DFT results

According to r2SCAN+rVV10, HfMoP (No. 189) has an enthalpy of formation of -1.06 eV atom⁻¹.
At the r2SCAN level, MgAl2Se2S2 (No. 166) shows an enthalpy of formation of -1.20 eV atom⁻¹.
According to LAK, KZn4P3 (No. 166) has an enthalpy of formation of -0.47 eV atom⁻¹.
Experimentally, Na2Ti3O7 (P21/m) has a formation enthalpy of -3481.9 kJ/mol (monoclinic, 298 K). At the r2SCAN level, Na2Ti3O7 (No. 11) shows an enthalpy of formation of -3.02 eV atom⁻¹.
When LaAl4 (β') is measured, the formation enthalpy is -176 kJ/mol. According to r2SCAN, LaAl4 (I4/mmm) has an enthalpy of formation of -0.38 eV atom⁻¹.
At the r2SCAN level, half-Heusler LiInGe shows an enthalpy of formation of -0.33 eV atom⁻¹.
At the r2SCAN level, Ba3Ta4O12 (Im-3m) shows an enthalpy of formation of -3.21 eV atom⁻¹.
At the r2SCAN+rVV10 level, InAsTe3 (No. 8) shows an enthalpy of formation of -0.18 eV atom⁻¹.
At the r2SCAN level, Cs3HSe2O8 (No. 12) shows an enthalpy of formation of -1.39 eV atom⁻¹.
At the r2SCAN level, TiTa2B4 (No. 71) shows an enthalpy of formation of -0.97 eV atom⁻¹.
According to r2SCAN, La2CoSi (No. 160) has an enthalpy of formation of -0.43 eV atom⁻¹.
Experimentally, LiCaN (Pnma) has a formation enthalpy of -217 kJ/mol (powder, high-temperature oxide melt drop solution calorimetry). According to r2SCAN+rVV10, LiCaN (No. 62) has an enthalpy of formation of -0.81 eV atom⁻¹.